Calculated properties

We ran EAM (force field) on Co3Ni2Pd2 in R3m and found that its bulk modulus is 160 GPa. We ran PBEsol on YCrO3 in Pnma (-1.5% biaxial strain in the (001) plane) (remark: not the ground state) and found that its computed VBM–CBM gap is 0.9 eV. When BiGeSbTe4 in R-3m is calculated with rVV10, the hole eff. mass (directional harmonic avg.) is 0.083 m₀, the Voigt–Reuss–Hill shear modulus is 22.27 GPa, the Young's modulus (Voigt–Reuss–Hill average) is 55.25 GPa, the elastic modulus C11 is 74.11 GPa and the elastic modulus C12 is 18.05 GPa. When rutile GeO2 in P42/mnm (+3.38% [110]/[001] shear strain) is calculated with PBEsol, the elastic strain energy is 4.763 meV per atom and the shear component of the stress tensor is 4.797 GPa. We ran mBJ on CdMgSSe in Pmm2 and found that its computed VBM–CBM gap is 2.9 eV. When MgO3Zn2 in P3m1 (+1.5% (0001) biaxial strain) is calculated with PBE (remark: without LO-TO splitting), the highest optical phonon frequency at Γ is 554 cm⁻¹. When AlGa5P5Sb in P3m1 is calculated with GFN1-xTB (tight binding), the minimum optical phonon frequency ω_min at the Γ point (imaginary modes negative) is 29.45 cm⁻¹. We ran LDA on a nanosheet of Br4CoNi (in-plane εxx = εyy = +2.25%) and found that its computed VBM–CBM gap is 0.0 eV. When TiNiAl4 in Amm2 (+3% shear strain between [100] and [001]) is calculated with PET-OMat-S (machine-learned potential), the elastic strain energy is 3.670 meV per atom and the shear component of the stress tensor is 2.642 GPa. When TiWGe in P-62m (+1% biaxial strain in the (11-20) plane) is calculated with optB88-vdW, the density of states within about 0.2 eV of the Fermi energy is 0.888 states/eV per atom. When Al2O3 in Pna21 (+2.4% biaxial strain in the (010) plane) is calculated with r²SCAN, the d_max from Al to its first coordination shell is 2.276 Å and the relative change in the (010) interplanar spacing is -1.759 %. We ran PBE on LaNOZn in P4/nmm and found that its computed lowest direct bandgap is 1.555 eV. We ran SevenNet-0 (machine-learned potential) on BIn3N4 in P3m1 (remark: without LO-TO splitting) and found that its highest optical phonon frequency at Γ is 1126 cm⁻¹. When CaO6Zn5 in P3m1 is calculated with PBEsol (remark: doubtful: the cell is unstable against strain in DFT), the elastic modulus C11 is 179.4 GPa, the elastic modulus C12 is 105.5 GPa, the elastic modulus C13 is 95.38 GPa, the elastic modulus C33 is 194.7 GPa and the elastic modulus C44 is -3.02 GPa. We ran PBEsol on Y2AsPS8 in I-4m2 and found that its calculated density is 3.179 g cm⁻³, its mean nearest-neighbour distance is 2.225 Å, its cell length a is 8.831 Å, its unit cell dimension c is 7.237 Å and its average distance from the S site to its first coordination shell is 2.125 Å. We ran PBEsol on a sheet of ZrPtS2Se2 (+1.6% biaxial strain in its plane) and found that its elastic strain energy is 4.612 meV per atom, its average in-plane stress (tensile positive) is 1.325 N/m and its hole eff. mass (directional harmonic avg.) is 0.616 m₀. When ordered In0.5Ga0.5N in R3m is calculated with PBE, the cell length a is 3.394 Å, the unit cell dimension c is 16.73 Å, the calculated density is 6.343 g cm⁻³ and the mean nearest-neighbour distance is 2.017 Å. When TiTaO4 in P-421m is calculated with AM05, the net magnetic moment μ is 0.1 μ_B/atom. We ran r²SCAN on ordered PbGe2.5Si2.5 in P3m1 and found that its formation energy from the elements is 0.2 eV per atom. When SnTe4Zr in P2/m (+1% uniaxial deformation along [001]) is calculated with PBE+D3(BJ), the cell length a is 6.313 Å, the b is 3.914 Å, the unit cell dimension c is 7.424 Å, the calculated density is 6.521 g cm⁻³, the mean nearest-neighbour distance is 2.906 Å and the shortest Te–neighbor distance in the first coordination shell is 2.889 Å. When tetragonal perovskite O3PbTi is calculated with GW (G0W0@PBE), the computed lowest direct bandgap is 4.005 eV. We ran GW (G0W0@PBE) on Ga2SeS in R3m (+3.38% shear strain between [1-100] and [0001]) and found that its computed lowest direct bandgap is 2.109 eV. When Cs2F6FeNa in Fm-3m is calculated with PBEsol, the cell length a is 8.700 Å, the calculated density is 4.626 g cm⁻³ and the mean nearest-neighbour distance is 2.233 Å. When Cs2F6FeNa (Fm-3m) is measured, a = 8.739 Å (diffraction). We ran PBE on NbO10PTa2 in Pmm2 (remark: doubtful: it includes the strain energy of another functional's geometry) and found that its formation energy from the elements is -2.3 eV per atom.